Simulation summary

1. Mg$_3$Hf$_2$ZrNi$_6$ (Immm, no. 71): DFT-PBEsol D(E) averaged from about 0.4 eV below to about 0.4 eV above E$_F$ 0.703 states/eV per atom, Hill-averaged shear modulus G$_H$ 57.84 GPa, modulus of elasticity (Hill average) 152.0 GPa, frequency of the highest optical mode at Γ in the computed cell 309.0 cm-1, ΔH$_{mix}$ relative to MgZrNi$_2$ (Fm$\bar{3}$m) and MgHfNi$_2$ (Fm$\bar{3}$m) 0.372 meV per atom, ν (Hill average) 0.314
2. RbSc$_2$Cl$_7$ (Cmmm, no. 65), +1.5% equibiaxial strain in (001): DFT-PBEsol mean atomic volume 26.3 A^3/atom
3. TiGeSi$_2$O$_8$ (Immm, no. 71), -0.8% equibiaxial strain in (001): DFT-PBEsol (remark: without LO-TO splitting) ω$_{max}$(Γ) 892 cm-1
4. SrPtSb$_2$ (Cmmm, no. 65): DFT-HSE06 (remark: without LO-TO splitting) ω$_{max}$(Γ) 190 cm-1
5. B$_5$N$_2$P$_2$As (R3m, no. 160): DFT-PBEsol ΔE$_f$ -0.20 eV/atom
6. La$_2$CoIrGe$_2$ (P$\bar{4}$m2, no. 115): BEEF-vdW D(E) averaged from about 0.4 eV below to about 0.4 eV above E$_F$ 0.726 states/eV per atom, spin polarization near E$_F$ 14.20 %, maximum spin magnetic moment on a single atom 0.747 μB
7. chalcopyrite BeSiN$_2$: PET-OMat-S+D3(BJ) (machine-learned potential) orientation-averaged phonon thermal conductivity at 300 K 183.5 W/(m·K), in-plane (⊥ c) lattice thermal conductivity at 300 K 175.9 W/(m·K), c-axis phonon thermal conductivity κ$_{ph}$ at T = 300 K 198.8 W/(m·K), average lattice thermal conductivity of the isotopically pure crystal at 300 K 192.4 W/(m·K)
8. Ti$_3$VC$_2$Si$_2$ (Pm, no. 6): DFT-PBEsol lowest ω$_{opt}$(Γ) (< 0 if imaginary) 191.9 cm-1, electron-phonon coupling parameter 0.369, electron mean free path at 300 K 5.877 nm
9. SO2 (P1), at 2 GPa: PET-MAD-S 1.6+D3(BJ) (machine-learned potential) mean atomic volume 15.6 A^3/atom [experimental value: SO2 (Aea2) at ambient pressure: volume 18.45 Å³/atom (143 K, diffraction)]
10. TiTa$_4$Mo (P$\bar{1}$, no. 2): WC D(E) averaged from about 0.4 eV below to about 0.4 eV above E$_F$ 1.253 states/eV per atom
11. CdSO4 (Cmcm): DFT-r2SCAN mass density 4.733 g/cc, mean nearest-neighbor separation 1.609 Å, a-axis length 6.790 Å, cell parameter along the b axis 6.314 Å, lattice parameter c 6.825 Å, mean distance between the cadmium site and the 8 closest atoms 2.433 Å [experimental value: CdSO4 (Pmn21): density 4.691 g/cm³ (given as specific gravity)]
12. HfV$_3$N$_2$ (Amm2, no. 38), in the HfZr$_3$N$_2$ lattice: DFT-r2SCAN (remark: doubtful; without LO-TO splitting) ω$_{max}$(Γ) 423 cm-1
13. pseudowollastonite-type SrSiO$_3$, +0.8% equibiaxial strain in (100): rigid-ion Morse (force field) (remark: without LO-TO splitting) ω$_{max}$(Γ) 1009 cm-1
14. Ag$_{10}$PtAu (Fmmm, no. 69), +3% equibiaxial strain in (100): EAM (force field) mean atomic volume 17.3 A^3/atom
15. W3Cr (Pm-3n): DFT-PBEsol (remark: doubtful) D(E) averaged from about 0.2 eV below to about 0.2 eV above E$_F$ 0.427 states/eV per atom
16. Ca$_2$MgCo$_2$ (Immm, no. 71): DFT-r2SCAN (remark: doubtful: it relaxed to a cell whose proportions differ from the given one's by over 8%) lowest ω$_{opt}$(Γ) (< 0 if imaginary) -358.0 cm-1
17. KRbCrH5 (Pmmm): optPBE-vdW (remark: not the ground state) mean atomic volume 17.2 A^3/atom
18. Ti2AlAg (P4/mmm): MACE-MPA-0 (machine-learned potential) Hill-averaged shear modulus G$_H$ 47.64 GPa, modulus of elasticity (Hill average) 125.8 GPa, second-order elastic constant C$_{11}$ 143.8 GPa, second-order elastic constant C$_{12}$ 97.62 GPa, second-order elastic constant C$_{13}$ 101.6 GPa, second-order elastic constant C$_{33}$ 161.4 GPa
19. NaLiSn$_2$I$_6$ (R3, no. 146): HISS+SOC second-order elastic constant C$_{33}$ 12.57 GPa, second-order elastic constant C$_{44}$ 5.05 GPa, ν (Hill average) 0.289, polycrystalline P-wave velocity 1.785 km s⁻¹, v$_t$ (polycrystal) 0.973 km s⁻¹, Θ$_D$ (elastic) 94.56 K
20. MgCd$_2$Hg$_2$O$_5$ (P1, no. 1): DFT-PBEsol Hill-averaged shear modulus G$_H$ 13.29 GPa, modulus of elasticity (Hill average) 38.21 GPa, frequency of the highest optical mode at Γ in the computed cell 507.7 cm-1, ν (Hill average) 0.438, polycrystalline P-wave velocity 3.932 km s⁻¹, v$_t$ (polycrystal) 1.310 km s⁻¹
21. Hf$_2$TaC$_2$ (R$\bar{3}$m, no. 166): optB88-vdW D(E) averaged from about 0.2 eV below to about 0.2 eV above E$_F$ 0.699 states/eV per atom
22. Hg$_2$Zn$_2$Se$_3$Te (Pm, no. 6), in the Cd$_2$Zn$_2$Se$_3$Te lattice: B1WC theoretical band-gap energy 0.74 eV
23. SeOF$_2$ (P2$_1$/m, no. 11): vdW-DF3-opt2 mean atomic volume 16.0 A^3/atom [experimental value: SeOF2 (Pca21): volume 16.44 Å³/atom (diffraction)]
24. NaCaBi (F-43m): DFT-PBEsol theoretical band-gap energy 1.05 eV
25. TaNbN$_2$ (Pmm2, no. 25): DFT-HSE06 theoretical band-gap energy 0.00 eV
26. MoNi$_2$ (Cmcm, no. 63): DFT-r2SCAN D(E) averaged from about 0.2 eV below to about 0.2 eV above E$_F$ 0.527 states/eV per atom, polarization-averaged intraband plasma energy 3.693 eV, direction-averaged ρλ 13.35 10⁻¹⁶ Ω m²
27. Hg$_2$ZnSeTe$_2$ (Imm2, no. 44), -1.2% [100] uniaxial strain: Stillinger-Weber (force field) mean atomic volume 29.7 A^3/atom
28. Mo2SnC (P-6m2): PET-OMAD-S (machine-learned potential) mean atomic volume 14.2 A^3/atom
29. LaNi$_2$As$_2$ (P$\bar{3}$m1, no. 164), in the SrNi$_2$As$_2$ lattice: DFT-r2SCAN product of resistivity and electron mean free path along the c direction 15.78 10⁻¹⁶ Ω m²
30. BaMg$_3$S$_4$ (P6$_3$/mmc, no. 194): DFT-PBEsol Θ$_D$ (elastic) 407.4 K
31. SrZn$_2$GeSi (I4mm, no. 107): rev-vdW-DF2 D(E) averaged from about 0.2 eV below to about 0.2 eV above E$_F$ 0.209 states/eV per atom
32. bcc Na, -0.75% equibiaxial strain in (111): rVV10 D(E) averaged from about 0.2 eV below to about 0.2 eV above E$_F$ 0.440 states/eV per atom, ⟨v$_F$⟩ 10.93 10⁵ m/s, polarization-averaged intraband plasma energy 6.207 eV, unscreened plasma energy in the basal plane 6.208 eV, bare c-axis plasma frequency ω$_p$,c 6.204 eV, direction-averaged ρλ 13.46 10⁻¹⁶ Ω m² [experimental value: unstrained Na (Im-3m): plasma energy 5.91 eV (from optical plasma edge, core polarisation neglected), plasma energy 5.7 eV (Drude fit to optical data)]